Computed values

Y2Ni8SnGe in Immm by r²SCAN => average volume per atom 14.4 Å^3/atom
YZn3Al2 in P6/mmm by r²SCAN => product of resistivity and electron mean free path along the c direction 11.08 10⁻¹⁶ Ω m²
CuHg2GaTe3S in Cm by r2SCAN+SOC => formation energy from the elements -0.30 eV/atom
SiGe4C in P3m1 by HISS => average volume per atom 18.3 Å^3/atom
LuTaO4 in P2/c by PET-MAD-S 1.6 (machine-learned potential) => average volume per atom 11.8 Å^3/atom; vs experiment: volume = 11.92 Å³/atom (diffraction)
BiGaO3 in R-3 by LDA => isotropic shear modulus μ (Hill approximation) 32.91 GPa, modulus of elasticity (Hill average) 81.79 GPa, elastic modulus C11 197.1 GPa, elastic modulus C12 81.71 GPa, elastic modulus C13 36.49 GPa, elastic modulus C33 26.02 GPa
CdHgBi2As2 in Pm by PET-OMat-S (machine-learned potential) => average volume per atom 28.5 Å^3/atom
Sc5C3N in P63mc by GW (G₀W₀@HSE06) => calculated Eg^dir 0.634 eV
PN2Cl5 in P1 by rVV10 (remark: without LO-TO splitting) => maximum zone-center phonon frequency (no LO-TO splitting) 2312 cm^-1
SrCaAuBi in F-43m by PET-OMAD-S (machine-learned potential) => bulk elastic modulus 42 GPa
ZrNb in Fd-3m by r²SCAN => average DOS within approximately ±0.2 eV of the Fermi level 1.609 states/eV per atom, mean Fermi speed 4.274 10⁵ m/s
MgNiO2 in I41/amd by r²SCAN (remark: not the ground state) => maximum site-projected spin moment 1.689 μ_B
K4IBrCl2F4 in Amm2 by ωB97X => calculated bandgap energy 8.21 eV
L12 CrNi3 in Pm-3m by MACE-MPA-0 (machine-learned potential) => highest Γ-point phonon frequency of the simulation cell 292.6 cm^-1
Cr2Ru in Fd-3m by HSE12s => average volume per atom 11.7 Å^3/atom
ScCoC2 in Amm2 by PET-OMAD-S (machine-learned potential) => lowest Γ-point phonon frequency excluding acoustic modes (imaginary reported as negative) 228.0 cm^-1